{"compound": "TaTi2HfSi4", "space_group": "Pmmm", "method": "MACE-MPA-0 (machine-learned potential)", "average volume per atom [Å3/atom]": 15.6}
{"compound": "Ti4HfSe10", "space_group": "P-3m1", "system": "-1.5% uniaxial strain along [1-100]", "method": "PBE+D3(BJ)", "average volume per atom [Å3/atom]": 21.0}
{"compound": "TiSnSr2O6", "space_group": "Pmm2", "method": "SevenNet-l3i5 (machine-learned potential)", "average volume per atom [Å3/atom]": 13.2}
{"compound": "AlV2C MAX phase", "space_group": "P63/mmc", "system": "+3% uniaxial strain along [0001]", "method": "DFT (PBEsol)", "average volume per atom [Å3/atom]": 11.9}
{"compound": "WVO5", "space_group": "Pmm2", "method": "PET-OMat-S (machine-learned potential)", "average volume per atom [Å3/atom]": 13.3}
{"compound": "monoclinic ZrO2", "space_group": "P21/c", "system": "at 4 GPa", "expt.": "ZrO2 (P21/c) at ambient pressure: volume 11.74 Å³/atom (diffraction)", "method": "PET-MAD-S 1.6+D3(BJ) (machine-learned potential)", "average volume per atom [Å3/atom]": 11.3}
{"compound": "MoSeS", "space_group": "P-6m2", "method": "PBE+D3(BJ)", "average volume per atom [Å3/atom]": 18.5}
{"compound": "AlScCu2O4", "space_group": "P-3m1", "method": "SevenNet-0 (machine-learned potential)", "average volume per atom [Å3/atom]": 11.6}
{"compound": "NbAlO4", "space_group": "P-1", "method": "DFT (PBEsol)", "average volume per atom [Å3/atom]": 12.1}
{"compound": "CoO", "space_group": "P42/mmc", "expt.": "CoO (Fm-3m): volume 9.71 Å³/atom (diffraction)", "method": "SevenNet-0 (machine-learned potential)", "average volume per atom [Å3/atom]": 11.9}
{"compound": "Zr6AlSiC4", "space_group": "P-6m2", "method": "DFT (PBE)", "average volume per atom [Å3/atom]": 15.6}
{"compound": "Pb3ZnS4", "space_group": "R-3m", "system": "at 6 GPa", "method": "DFT (PBEsol)", "average volume per atom [Å3/atom]": 21.3}
{"compound": "VTa2MoO8", "space_group": "Cm", "system": "+1% biaxial strain in the (001) plane", "method": "PET-OMat-S (machine-learned potential)", "average volume per atom [Å3/atom]": 14.1}
{"compound": "Ba4HgCdSn2", "space_group": "R-3m", "method": "DFT (PBE)", "average volume per atom [Å3/atom]": 38.2}
{"compound": "Pt5CoGe5", "space_group": "P21/m", "method": "DFT (PBE)", "average volume per atom [Å3/atom]": 16.4}
{"compound": "chalcopyrite InAgSe2", "space_group": "I-42d", "expt.": "volume 27.00 Å³/atom (diffraction)", "method": "PBE+D4", "average volume per atom [Å3/atom]": 28.0}